Computed values

Compound  Space group  System  Functional  Bulk modulus B0 [GPa]  lab value
PdCu5Sn2  Pmm2  -  SevenNet-l3i5 (machine-learned potential)  114  -
ordered NaIn0.5Al0.5Se2  I-4  -  WC  25  -
B4SbAs3  P-43m  -  DFT (PBEsol)  129  -
CoNi5  Amm2  -  EAM (force field)  163  -
Cr6 Ga1 P1  Pm-3  -  HSEsol  295  -
F6 Ge1 Li1 Rb1  P312  -  SevenNet-l3i5 (machine-learned potential)  29  -
Ag2 Mn1 S4 Sn1  I-4  -  r2SCAN meta-GGA  58  -
C5 N1 Nb6  P-31m  -  PET-OMAD-S (machine-learned potential)  287  -
B2 Ba1 O6 Sc1  R-3  -  SevenNet-0 (machine-learned potential)  69  -
Ag1 Se2 Y1  P-421m  -  SevenNet-0 (machine-learned potential)  49  -
Be1 Se1  P-3m1  -  rev-vdW-DF2  36  Be1 Se1 (zinc blende (B3), F-43m): bulk modulus = 92.2 GPa (powder, 300 K)
Ca1 Pd1 Sr3  I4mm  on the lattice of BaSr3Pd  PET-MAD-S 1.6 (machine-learned potential)  17  -
Ba3CaTi4O10  I4/mmm  on the lattice of Ba3EuTi4O10  DFT (PBEsol)  132  -
Ga1 La2 Te1  P4/mmm  -  PET-MAD-S 1.6 (machine-learned potential)  52  -
ordered YSc0.5Ga0.5N2  Cmmm  on the lattice of Y2ScInN4  PET-OMAD-S (machine-learned potential)  140  -
Sc3PtMn2  P4/mmm  -  r2SCAN meta-GGA  80  -
Cd1 S4 Si1 Tl2  I-42m  -  MACE-MPA-0 (machine-learned potential)  27  -
Ge1 W3  Pm-3n  -  PET-OMAD-S (machine-learned potential)  255  -
H1 Mg1 Ra1 Sb1  P3m1  -  PET-MAD-S 1.6 (machine-learned potential)  34  -
Sb4 Si3  P-43m  -  DFT (PBEsol)  49  -
Au1 Cu1 Y2  Fm-3m  -  DFT (PBEsol)  89  -
ordered Cs0.5Rb1.5S  P-4m2  -  DFT (PBEsol)  17  -
ordered CdBe3S2.5Te1.5  P3m1  -  PET-MAD-S 1.6 (machine-learned potential)  64  -
Pt1 Rh5  P-62m  on the lattice of Pd5Pt  r2SCAN meta-GGA  189  -
P1 Ti1  Fm-3m  -  DFT (PBEsol)  148  -
ordered V3Sn0.5Ge0.5  Pm-3  -  HISS  207  -
Ga2 Mn1 Ni1 Rh2 Ti2  P-4m2  -  DFT (PBEsol)  209  -
Co1 Cu1 Fe3 Pd1  P3m1  -  EAM (force field)  166  -
Mg1 Sc1 Si6  P4/mmm  -  r2SCAN meta-GGA  84  -
Al1 Na1 O4 Si1  I-4  -  SevenNet-l3i5 (machine-learned potential)  56  Al1 Na1 O4 Si1 (calcium ferrite type, Pnma): bulk modulus = 220 GPa
Ge2 Mn3 Zn1  P6/mmm  -  DFT (PBEsol)  97  -
S1 Sc1 Se1  P-1  -  DFT (PBEsol)  57  -